DFT results

Q: What does WC give for Ga1 In2 (P-62m)?
A: The density of states within about 0.2 eV of the Fermi level is 0.504 states/eV per atom.

Q: What does DFT-PBEsol give for C3 Hf1 Nb1 Ta1 (P-3m1) (P-3m1-ordered, unlike-pair fraction 0%) (remark: doubtful: it includes the strain energy of another functional's geometry)?
A: The energy relative to the P3m1 order is 17.64 meV/atom.

Task: estimate the PET-OMat-S+D3(BJ) (machine-learned potential) result for Ba1 C1 Cl1 N1 S1 (P21/m) (under uniaxial strain of +3% in the [010] direction, other dimensions fixed).
Answer: energy relative to the unstrained cell 2.660 meV/atom and uniaxial stress, positive in tension 1.209 GPa

Task: estimate the DFT-HSE06 result for a sheet of SbVC2 (-1.2% biaxial strain in its plane).
Answer: theoretical band gap 0.90 eV

Task: estimate the DFT-PBE result for a two-dimensional structure of boron phosphide (BP).
Answer: ionization potential 5.23 eV

Task: estimate the DFT-PBE result for LaBiAl2O6 (I-42m) (+2.4% biaxial strain in the (001) plane).
Answer: volume 11.4 Å³ per atom

Task: estimate the GFN1-xTB (tight binding) result for Ga6 N1 P5 (C222) (-1.2% (001) biaxial strain).
Answer: energy relative to the unstrained cell 2.113 meV/atom and mean in-plane stress, positive in tension -1.379 GPa

Task: estimate the MACE-MPA-0 (machine-learned potential) result for K1 S2 Sb1 (C2/c) (shear strain of +1.12% between the [001] and [010] directions).
Answer: energy relative to the unstrained cell 0.049 meV/atom and shear stress 0.048 GPa

Q: What does DFT (LDA) give for Cd2 Pb1 S1 Se2 (P-3m1) (remark: doubtful: the gap is so narrow that the bands may be crossed or inverted)?
A: The theoretical band gap is 0.07 eV.

Q: What does PBE+rVV10L give for Nb1 O8 Ti2 V1 (Immm) ((010)-plane biaxial strain: -2.4%, cell clamped out of plane)?
A: The density of states within about 0.4 eV of the Fermi level is 0.351 states/eV per atom, the spin polarisation near the Fermi level is 69.63 % and the largest spin moment on one atom is 1.423 μB.

Q: What does PET-OMat-S (machine-learned potential) give for PbCrO3 (Pm-3m) (remark: not the ground state)?
A: The volume is 11.9 Å³ per atom.

Q: What does DFT (LDA) give for In3Al (P-6m2)?
A: The density of states within about 0.2 eV of the Fermi level is 0.450 states/eV per atom and the mean Fermi velocity is 10.92 10⁵ m/s.

Experiment gives unstrained LiNbO3 (R3c) an optical gap of 3.78 eV.
Q: What does DFT (LDA) give for paraelectric LN (+1% (11-20) biaxial strain)?
A: The theoretical band gap is 2.27 eV.

Experiment gives unstrained ZnTe (F-43m) a volume of 28.22 Å³/atom (diffraction).
Task: estimate the DFT-PBE result for zinc-blende ZnTe (uniaxial strain ∥ [110]: -1.5%).
Answer: volume 29.3 Å³ per atom

Q: What does DFT (LDA) give for Mo1 O5 Zr1 (Pm) (+2% (010) biaxial strain)?
A: The hole mass (harmonic mean over directions) is 1.817 m_e, the energy relative to the unstrained cell is 10.56 meV/atom and the mean in-plane stress, positive in tension is 6.268 GPa.

Q: What does DFT-PBE give for O6 Si2 Ti1 (C222)?
A: The volume is 16.0 Å³ per atom.

Measurements on unstrained Ta2O5 (phase not stated) find a band gap of 3.85 eV (crystalline).
Q: What does HSE06@PBE give for tantala (Ta2O5) (Pmmn) (-2.25% (100) biaxial strain)?
A: The theoretical band gap is 3.93 eV.

Q: What does DFT-PBE give for ordered Ge0.75Sn0.25 (Fm-3m)?
A: The density of states within about 0.2 eV of the Fermi level is 0.528 states/eV per atom and the mean Fermi velocity is 12.10 10⁵ m/s.

Task: estimate the DFT-r2SCAN result for Ge3 S2 Sn2 Te3 (Cm) (uniaxial strain ∥ [010]: -0.8%).
Answer: energy relative to the unstrained cell 0.330 meV/atom and uniaxial stress, positive in tension -0.450 GPa

Experimentally, CdS (F-43m) has a highest zone-centre phonon of 246 cm⁻¹ (film, 4.1 nm, 100 K, in situ resonant Raman).
Q: What does Stillinger-Weber (force field) give for hexagonal cadmium sulphide (uniaxial strain ∥ [11-20]: +2%) (remark: without LO-TO splitting)?
A: The highest zone-center phonon frequency is 381 cm⁻¹.

Task: estimate the PBE+D3(BJ) result for S1 Se1 W1 (R3m).
Answer: volume 18.6 Å³ per atom

Q: What does MACE-MPA-0 (machine-learned potential) give for Co3 Pd3 Sn2 (R3m)?
A: The lowest optical phonon at the zone centre (negative if imaginary) is 37.53 cm⁻¹.

Q: What does DFT-PBE give for Fe1 Li2 N6 Os1 (R-3) (P = 16 GPa)?
A: The change in volume is -9.523 %.

Q: What does DFT-PBEsol give for Cu1 K5 Sb2 (R-3m) (-1.2% (0001) biaxial strain) (remark: doubtful)?
A: The mean electronic relative permittivity is 6.682 and the long-wavelength refractive index (mean over directions) is 2.585.